Computed values

## orthorhombic ZnGeO2 (Cmc2_1)
rev-vdW-DF2 results
mean atomic volume: 11.9 Å³ per atom

## hexagonal sodium thallium oxide (NaTlO) (P6_3mc), (0001)-plane biaxial strain: +0.5%
GGA-PBEsol results
mean atomic volume: 20.0 Å³ per atom

## monoclinic barium titanium oxide (BaTiO3) (Pm), (001)-plane biaxial strain: +1%
GGA-PBE results
mean atomic volume: 13.4 Å³ per atom
experimental value: unstrained BaTiO3 (R3m): volume = 12.85 Å³/atom (diffraction)

## tetragonal silver bismuth oxide (AgBiO2) (P4mm)
PBE+D3(BJ) results
mean atomic volume: 15.2 Å³ per atom

## tetragonal ordered In0.5Ga0.5Se0.5Te0.5 (P4mm)
GGA-PBEsol results
mean atomic volume: 23.1 Å³ per atom

## defect chalcopyrite CdIn2Te4, uniaxial strain ∥ [001]: +1.6%
GGA-PBE results
mean atomic volume: 37.5 Å³ per atom
experimental value: unstrained CdIn2Te4 (I-4): volume = 34.10 Å³/atom (diffraction)

## PdNiSi2 (P21/m), +3% biaxial strain in the (001) plane
GGA-PBE results
mean atomic volume: 14.1 Å³ per atom

## monoclinic ordered Al0.75Ga0.25P (Cm), uniaxial strain ∥ [010]: +3.6%
PET-MAD-S 1.6 (machine-learned potential) results
mean atomic volume: 20.9 Å³ per atom

## orthorhombic Ti2TaNi2PdGe3 (Amm2), (001)-plane biaxial strain: +0.75%
SevenNet-l3i5 (machine-learned potential) results
mean atomic volume: 14.8 Å³ per atom

## orthorhombic SnGeSi (Imm2), (100)-plane biaxial strain: +1.6%
GFN1-xTB (tight binding) results
mean atomic volume: 26.1 Å³ per atom

## orthorhombic ordered Sn0.5Ge0.5O2 (Cmmm), uniaxial strain ∥ [100]: +1%
rigid-ion Morse (force field) results
mean atomic volume: 10.7 Å³ per atom

## orthorhombic yttrium indium nitride (YIn3N4) (Cmmm), (100)-plane biaxial strain: +0.75%
MACE-MPA-0 (machine-learned potential) results
mean atomic volume: 13.6 Å³ per atom

## monoclinic PtNi3 intermetallic (C2/m)
SevenNet-0 (machine-learned potential) results
mean atomic volume: 12.2 Å³ per atom

## orthorhombic CoNiCu intermetallic (Imm2)
GGA-PBEsol results
mean atomic volume: 10.7 Å³ per atom

## tetragonal hafnium niobium nitride (HfNbN2) (P4/mmm)
MACE-MPA-0 (machine-learned potential) results
mean atomic volume: 11.4 Å³ per atom

## CoNi3Si8 (C2/m), -0.5% uniaxial strain along [010]
PET-MAD-S 1.6 (machine-learned potential) results
mean atomic volume: 12.7 Å³ per atom